Computed values

Fe2CoNi [Pmmm], +3% biaxial strain in the (100) plane / GGA-PBEsol / density of states within about 0.2 eV of the Fermi energy: 1.023 states/eV per atom / average v_F: 2.926 10⁵ m/s / DOS spin polarization near E_F: -57.59 % / maximum local spin moment: 2.566 μB / E_strained − E_unstrained: 21.46 meV atom⁻¹ / mean in-plane stress σ_∥ (positive = tensile): 9.875 GPa
SrBi [Cmcm] / PET-MAD-S 1.6 (machine-learned potential) (remark: doubtful: it relaxed to a cell whose proportions differ from the given one's by over 8%) / ΔE_f: -0.9 eV atom⁻¹
ordered Sn0.5Ge0.5 [P63/mmc] / GGA-PBEsol / atomic volume: 23 A^3/atom
CaFeSi2O6 [C2/c], -0.75% uniaxial strain along [001] / r²SCAN / magnetic moment per atom: 0.4 μB/atom
Y5Ni2Bi [I4/mcm], -1.2% biaxial strain in the (001) plane / GGA-PBEsol / E_strained − E_unstrained: 1.192 meV atom⁻¹ / mean in-plane stress σ_∥ (positive = tensile): -0.648 GPa
2H-CuScO2 [P63/mmc] / GGA-PBEsol / atomic volume: 13 A^3/atom; vs measured: volume = 12.74 Å³/atom (290 K, diffraction)
Ta7W [Im-3m], +1.5% biaxial strain in the (001) plane / MACE-MPA-0 (machine-learned potential) / atomic volume: 18 A^3/atom
GeSe2, two-dimensional structure / GGA-PBEsol / mean 2D Young's modulus: 50.04 N/m
anhydrite (CaSO4), +0.8% uniaxial strain along [100] / r²SCAN / electron effective mass: 0.52 m₀
Ca4GeN4 [P21/c], -3% biaxial strain in the (010) plane / HSE06 / computed smallest valence-to-conduction band gap at the same k-point: 2.527 eV
Sr2MnN2F2 [I4/mmm], at 10 GPa / GGA-PBEsol / density of states within about 0.2 eV of the Fermi energy: 0.355 states/eV per atom / DOS spin polarization near E_F: -6.23 % / maximum local spin moment: 1.332 μB
ordered AlP0.25As0.75 [P-4m2] / PBE+D3(BJ) / hole effective mass m_h* harmonically averaged over directions: 0.269 m₀ / Hill shear modulus: 43.20 GPa / E_VRH: 109.0 GPa / second-order elastic constant C11: 142.3 GPa / second-order elastic constant C12: 29.33 GPa